Calculations on Na₆CdTe₄ in P-42m, #111 with DFT-r2SCAN yield an electronic permittivity of 4.62. With r2SCAN, averaged at 300 K, we obtain for MgSbS₂Br in C2/m, #12 a mean hole mass of 2.28 mₑ. With the Bethe-Salpeter equation (on r2SCAN's bands), we obtain for Cs₂TiGe₃O₉ in P6₃/m, #176 (gap: G0W0) a binding energy of the lowest singlet exciton by the Bethe-Salpeter equation of 1.472 eV, a height of the first bright exciton above the lowest singlet of 265 meV, a separation of the lowest singlet from the first that isn't dark of 265 meV, a total oscillator strength of the first bright exciton of 0.15 per nm³, a best-polarised oscillator strength of the first bright exciton of 0.4 per nm³ and a height of the lowest singlet exciton above the lowest triplet of 178.6 meV. Calculations on K₂NaBF₆ in Fm-3m, #225 with DFT-HSE06 yield a static dielectric constant of 15.1. With DFT-HSE06, we obtain for magnesium oxalate in P2₁/c, #14 an electronic permittivity of 2.57, a lowest optical vibration at Γ of 99 cm⁻¹ and a highest vibration at Γ, with the longitudinal shift of 1834 cm⁻¹. With DFT-r2SCAN, we obtain for InSbSe3 in R3m a net magnetic moment of 0.00 μB per atom. With DFT-r2SCAN, we obtain for ZrAu₄ in I4/m, #87 a volume of 18.0 Å³ per atom. Calculations on rucklidgeite (PbBi₂Te₄) with derived from perturbation theory for the dielectric response (r2SCAN) yield a largest principal refractive index of 5.20 and a mean Born charge of Bi of 6.26 e. With DFT-r2SCAN, we obtain for Pd₂CuZn in P4/mmm, #123 a density of 10.50 g/cm³, an energy above competing phases of 15 meV/atom and a states at Fermi level of 0.18 per eV per atom. With DFT-r2SCAN, we obtain for CaGe₄Sb₃Te₂ in R-3m, #166 a share of sunlight that a flat surface absorbs of 27 %, a plasmonic quality −ε1/ε2 at 532 nm of 0.81, a reflectance at 532 nm of 74 %, a transmittance of daylight through a film 10 nm thick of 11 % and a contrast of the reflectance between polarisations at 532 nm of 6 points. With r2SCAN+rVV10, we obtain for SrZnI₄ in I-42m, #121 a net magnetic moment of 0.00 μB per atom. Calculations on Pb₂O(SeO₃) in C2/m, #12 with DFT-HSE06 yield a calculated band gap of 3.66 eV. With DFT-r2SCAN, we obtain for LuBi(BO₃)₂ in R-3, #148 a net magnetic moment of 0.00 μB per atom. With DFT-r2SCAN, we obtain for Li₉Zn₂P₂F₇ in Cmcm, #63 a density of 3.02 g/cm³, an energy above competing phases of 41 meV/atom and a cohesive energy of 3.88 eV/atom. Calculations on MoPt2-type WPt₂ with DFT-PBEsol yield a volume of 15.0 Å³ per atom. With DFT-HSE06, we obtain for zinc-blende strontium oxide a volume of 21.7 Å³ per atom. Measurements on SrO (Fm-3m) find a volume of 17.19 Å³/atom (298 K, diffraction). Calculations on YScSn in Pnma, #62 with DFT-r2SCAN yield a formation energy of -0.75 eV per atom. Calculations on ScZrPt₂ in Fm-3m, #225 with r2SCAN, for the best-conducting or the mean polarisation yield an energy of the lowest plasmon for the best-conducting or the mean polarisation of 2.60 eV. With r2SCAN+D4, we obtain for Bi₄BrCl₃ in Cm, #8 a formation energy of -0.71 eV per atom. Calculations on Rb₂PbGeBr₆ in P2₁, #4 with DFT-r2SCAN yield a volume of 35.2 Å³ per atom. With DFT-r2SCAN, we obtain for Y₄P₃Se in Pm-3m, #221 a net magnetic moment of 0.00 μB per atom. Calculations on NaLi₃H₄ in P4/mmm, #123 with DFT-r2SCAN yield a calculated band gap of 3.84 eV. With DFT-r2SCAN, we obtain for AgSbP₂S₆ in P2₁, #4 a formation energy of -0.28 eV per atom. With r2SCAN+rVV10, we obtain for LiY₃SiSe₆S in P2₁, #4 a formation energy of -1.73 eV per atom. Calculations on K₂Nb₂WO₉ in P3m1, #156 with DFT-r2SCAN yield a formation energy of -2.63 eV per atom. With DFT-PBEsol, we obtain for SrCaInN in Cmcm a volume of 23.6 Å³ per atom. With DFT-r2SCAN, we obtain for Sr₂Be₂AsP₃ in Imm2, #44 a formation energy of -0.84 eV per atom. With r2SCAN+rVV10, we obtain for mercury indium selenide in I-4, #82 a formation energy of -0.58 eV per atom. With DFT-HSE06, we obtain for Cs₂Cr₂O₇ in Cm, #8 a calculated least direct gap of 4.09 eV. With the learned potential PET-MAD, at its own relaxed structure and not DFT's, we obtain for BiIrTe3 in R3m a volume, as a learned potential alone relaxes it of 28.65 Å³ per atom, a formation energy, as a learned potential alone relaxes it of -0.223 eV per atom and an energy above rivals, as a learned potential alone relaxes it of 97 meV per atom. Calculations on orthorhombic arsenic pentoxide with DFT-r2SCAN yield a formation energy of -1.21 eV per atom. When it is measured, the formation enthalpy is -221.1 kcal/mol (298 K). Calculations on MoReAl₂Ge₂ in P4mm, #99 with DFT-r2SCAN yield a density of 9.14 g/cm³, an energy above competing phases of 44 meV/atom, a cohesive energy of 4.91 eV/atom and a states at Fermi level of 0.30 per eV per atom.